Calculated properties

* GaRu₄Zr₃ [P4/mmm, No. 123], isolated Sr impurity: r2SCAN meta-GGA Sr solution enthalpy 2.13 eV, dissolution energy of strontium at saturation 2.24 eV, lattice volume change per dissolved strontium atom 14.3 Å³
* Cu₂RuY₃ [P3̄m1, No. 164]: r2SCAN meta-GGA ΔH_f -0.28 eV atom⁻¹
* ordered Zr₀.₂₅Ti₀.₇₅N(2 0 1) [Cmmm, No. 65]: DFT (PBEsol) work function 2.73 eV
* Hf3Te4 [C2/m]: DFT-LDA compression modulus 78 GPa
* ZnAl2Se2S2 [C2]: r2SCAN+rVV10 calculated bandgap 3.00 eV
* Ga₄ZrC₄(0001) [P3̄m1, No. 164]: RPBE RPBE-calculated hydrogen adsorption energy ΔE_H* 0.06 eV
* RhIn₃₁Te₁₆S₃₂ [P1, No. 1]: r2SCAN+rVV10 ρ_calc 4.53 g/cm^3, signed distance to the hull of all other phases (positive above) 72 meV/atom, cohesion energy 3.42 eV atom⁻¹
* β-arsenic(III) telluride [R3̄m, No. 166]: HSE06+D3 calculated minimum direct band gap 0.28 eV, calculated band gap including spin-orbit coupling 0.00 eV, ρ_calc 6.83 g/cm^3, signed distance to the hull of all other phases (positive above) 10 meV/atom [experiment: As2Te3 (C2/m): band gap = 1.0 eV (298 K); As2Te3 (amorphous): optical gap = 0.83 eV (298 K, Tauc gap); As2Te3 (monoclinic, C2/m): density = 6.25 g/cm³]
* SnFeMg₁₄Si₈O₃₂ [P1̄, No. 2]: r2SCAN+U (remark: the magnetic order is undecided) net magnetization 0.07 Bohr magnetons per atom
* ordered Hg₀.₅Cd₀.₅S(011̄3) [P3m1, No. 156]: r2SCAN+rVV10 (remark: may be polar) surface energy γ 0.57 J/m²
* Ni₄Sc₃Si₄ [Immm, No. 71], neutral vacant Ni site, nickel chemical potential at its upper limit: r2SCAN meta-GGA ΔE_f 2.27 eV
* wurtz-stannite CdAg₂GeS₄, neutral vacant S site: r2SCAN+rVV10 change in total cell magnetization due to one vacancy 0.00 μB
* Ni₄La₃Si₄(1 1 4) [Immm, No. 71]: PET-MAD MLIP molecular adsorption energy of H₂ (MLIP-relaxed structures) -0.39 eV
* RhMg₃ [P6₃cm, No. 185]: r2SCAN meta-GGA atomic volume 18.4 Å^3/atom [experiment: volume = 18.62 Å³/atom (diffraction)]
* HfVF6 [Fm-3m], (100) surface: r2SCAN meta-GGA surface energy γ 0.47 J/m²
* Al₆Sr₄O₁₂Se [I4̄3m, No. 217], start: r²SCAN: G0W0 from r2SCAN minimum over k of E_c(k) − E_v(k) in r2SCAN-based G0W0 5.42 eV, E_g,dir − E_g (G0W0 on r2SCAN) 0.00 eV